DFT results

In experiments on W0.5Mo0.5SSe (alloy, P63/mmc), the optical gap is 1.74 eV (nanostructure, UV-Vis absorbance). HSE06@PBE predicts that ordered W$_{0.5}$Mo$_{0.5}$SSe in P3m1 has a computed width of the largest electronic gap close to E$_{F}$ of 1.219 eV and a computed energy gap between occupied and unoccupied states of 1.219 eV.
As measured, GeBiSbTe4 (trigonal, R-3m) has a band gap of 0.2 eV. rVV10 predicts that GeBiSbTe4 in R3m, #160 has a computed width of the largest electronic gap close to E$_{F}$ of 0.323 eV and a computed energy gap between occupied and unoccupied states of 0.323 eV.
In experiments on undoped GeBi2Te4 (trigonal, R-3m), the band gap is 0.19 eV. PBE0 gives a Vac$_{\mathrm{Ge}}^{0}$ center in GeBi$_{2}$Te$_{4}$ in R3m (28-atom simulation cell) (remark: doubtful) a computed width of the largest electronic gap close to E$_{F}$ of 0.622 eV.
PBE gives perovskite KMgF3 in Pm-3m a computed width of the largest electronic gap close to E$_{F}$ of 6.967 eV and a computed energy gap between occupied and unoccupied states of 6.967 eV.